crystal; symmetry; system; theory; result; measured
Li5Mg; P-6m2; -; PET-OMAD-S (machine-learned potential); formation energy -0.01 eV/atom; -
triclinic ordered Al₀.₂₅In₀.₇₅Se; #1; 2D slab, N = 4 layers; r2SCAN+D4; computed E_g (direct) 1.922 eV; -
SnGe2SSe2; P3m1; -; PET-OMAD-S (machine-learned potential); formation energy -0.32 eV/atom; -
monoclinic ordered Hf₀.₅Ti₀.₅O₂; #14; (001) facet, 10.4 Å slab; DFT-PBE; "avg. NN distance r_NN 1.907 Å; slab thickness between the outermost nuclei 9.384 Å; minimum distance between any two atoms 1.813 Å"; -
Co2Os; C2/c; -; PET-OMat-S (machine-learned potential); mean atomic volume 11.7 A^3/atom; -
hexagonal BN; #187; 2D slab, N = 3 layers; DFT-PBEsol; computed bandgap 4.32 eV; BN (P-6m2): optical gap 6.15 eV (nanostructure, 1 layer, 4 K, deep-UV reflectance contrast)
trigonal NiCuAl; #156; substitutional germanium on the aluminum site (Ge_Al), with 11.1% germanium; DFT-PBEsol; "lattice parameter a 2.654 Å; unit-cell edge length c 5.970 Å; average distance from the impurity site to the 12 nearest atoms 2.590 Å; atomic volume change ΔΩ/Ω_0 0.238 %"; -
triclinic Bi₃Sb₃Se₄Te₅; #1; -; hybrid DFT (HSE06); "computed largest energy gap near the Fermi level 0.660 eV; computed occupied-unoccupied gap 0.660 eV"; -